Calculated properties

Pd2CuAl3 (No. 164) was studied in GGA-PBEsol, where its frequency of the lowest Γ-point optical mode (negative values denote imaginary frequencies) equals 90.42 cm^-1, its phonon-limited basal-plane resistivity at 300 K equals 6.835 μΩ-cm, its c-axis ρe-ph at 300 K equals 9.848 μΩ-cm, its electron-phonon coupling strength λ equals 0.289 and its mean free path le of conduction electrons at 300 K equals 17.87 nm.

La2Rh (No. 166) was studied in GGA-PBEsol, where its density of states within about 0.2 eV of the Fermi energy equals 1.041 states/eV per atom and its average electron speed at the Fermi level equals 3.807 10⁵ m/s.

Within HSE, ordered Cs0.4Li0.6At (No. 12) is found to have a formation enthalpy of -1.6 eV atom⁻¹.

inverse Heusler Mn2RuSn ((111) in-plane biaxial strain of -1.5%) was studied in r²SCAN, where its length of lattice vector a equals 6.268 Å, its density equals 8.896 g cm⁻³, its mean nearest-neighbour distance equals 2.696 Å, its shortest Sn nearest-neighbour distance equals 2.704 Å, its longest Sn bond length in the first coordination shell equals 2.745 Å and its strain perpendicular to the (111) plane equals 0.948 %.

HgBe3S2Se2 (No. 25) ((001) in-plane biaxial strain of +0.8%) was studied in GGA-PBEsol, where its V/N equals 18 Å3/atom.

Hg4Bi7Sb (No. 156) was studied in r²SCAN, where its density equals 9.911 g cm⁻³, its mean nearest-neighbour distance equals 3.115 Å, its length of lattice vector a equals 8.986 Å, its lattice constant c equals 5.719 Å, its Sb–neighbour distance averaged over the 6 closest atoms equals 3.119 Å and its Bi–neighbour distance averaged over the 6 closest atoms equals 3.197 Å.

MgPbTi2O6 (No. 25) was studied in GGA-PBEsol (remark: doubtful), where its orientationally averaged effective hole mass (harmonic average) equals 1.705 m₀.

Cs2MnCl5Br (No. 107) was studied in r²SCAN, where its highest spin magnetic moment among all atomic sites equals 3.045 Bohr magnetons.

Measurements on Cs2PdF6 (Fm-3m) at ambient pressure find a volume of 20.25 Å³/atom (diffraction). Within PET-MAD-S 1.6 (machine-learned potential), Cs2PdF6 (No. 164) (at a pressure of 10 GPa) is found to have a V/N of 15 Å3/atom.

Co3Ga2Ge2 (Immm) was studied in r²SCAN, where its length of lattice vector a equals 3.885 Å, its length of lattice vector b equals 4.033 Å, its lattice constant c equals 11.50 Å, its density equals 8.502 g cm⁻³ and its mean nearest-neighbour distance equals 2.380 Å.

BaIrPdO6 (No. 149) ((0001) in-plane biaxial strain of -1.6%) was studied in LAK, where its magnetization M equals 0.3 μB per atom.

Rh2Sb (Fm-3m) was studied in GGA-PBEsol, where its bulk modulus B equals 182 GPa.